Simulation summary

r2SCAN+rVV10 run on HoYCBr2 (P3m1) finished: atomic volume = 23.4 Å³/atom
DFT (r2SCAN) run on SrPt2Ga2 (I4/mmm) finished: atomic volume = 19.5 Å³/atom
r2SCAN+rVV10 run on CsAgHfTe2Se (P21/m) finished: atomic volume = 31.2 Å³/atom
r2SCAN+rVV10 run on La8InBi5 (I-4) finished: atomic volume = 34.1 Å³/atom
r2SCAN+rVV10 run on Cm3AsSe2 (Immm) finished: atomic volume = 25.2 Å³/atom
DFT (r2SCAN) run on Nb2Ga3 (P4/m) finished: atomic volume = 16.2 Å³/atom
r2SCAN+rVV10 run on C5H8N4O6 (P-1) finished: atomic volume = 8.9 Å³/atom [observed: volume = 9.57 Å³/atom (150 K, diffraction)]
r2SCAN+rVV10 run on BaAg2GeTe3Se (P1) finished: atomic volume = 30.6 Å³/atom
r2SCAN+rVV10 run on Cs3PuS3 (P-1) finished: atomic volume = 40.4 Å³/atom
DFT (r2SCAN) run on BaAg8Zn4 (I4/mmm) finished: atomic volume = 18.4 Å³/atom
r2SCAN+rVV10 run on ordered BaHf0.5Ti0.5Se3 (R-3m) finished: atomic volume = 27.0 Å³/atom
DFT (r2SCAN) run on Ni4Pd5Pt2 (C2/m) finished: atomic volume = 13.7 Å³/atom
DFT (r2SCAN) run on Ho3CuSnS7 (P63) finished: atomic volume = 21.1 Å³/atom
r2SCAN+U run on Ba2CoNpO6 (Fm-3m) finished: atomic volume = 14.5 Å³/atom
DFT (r2SCAN) run on Sr2Pd2Ag3 (C2/m) finished: atomic volume = 22.6 Å³/atom
DFT (r2SCAN) run on La3CoWO6S3 (P63/m) finished: atomic volume = 15.1 Å³/atom
DFT (r2SCAN) run on K4Pd(PO4)2 (C2/m) finished: atomic volume = 16.7 Å³/atom
DFT (r2SCAN) run on Sr2Ag3Ga (Pmm2) finished: atomic volume = 26.2 Å³/atom
DFT (r2SCAN) run on Mg17In12 (I-43m) finished: atomic volume = 23.2 Å³/atom
r2SCAN+rVV10 run on Cs3Pm3NpS8 (R-3m) finished: atomic volume = 31.9 Å³/atom
DFT (r2SCAN) run on MgZnAl (Pnma) finished: atomic volume = 17.6 Å³/atom
DFT (r2SCAN) run on Y6ScS8 (Fm-3m) finished: atomic volume = 22.1 Å³/atom
r2SCAN+rVV10 run on FrAuNpSe3 (Cmcm) finished: atomic volume = 30.2 Å³/atom
r2SCAN+rVV10 run on SbSe6IF6 (P2/c) finished: atomic volume = 22.9 Å³/atom [observed: volume = 23.41 Å³/atom (diffraction)]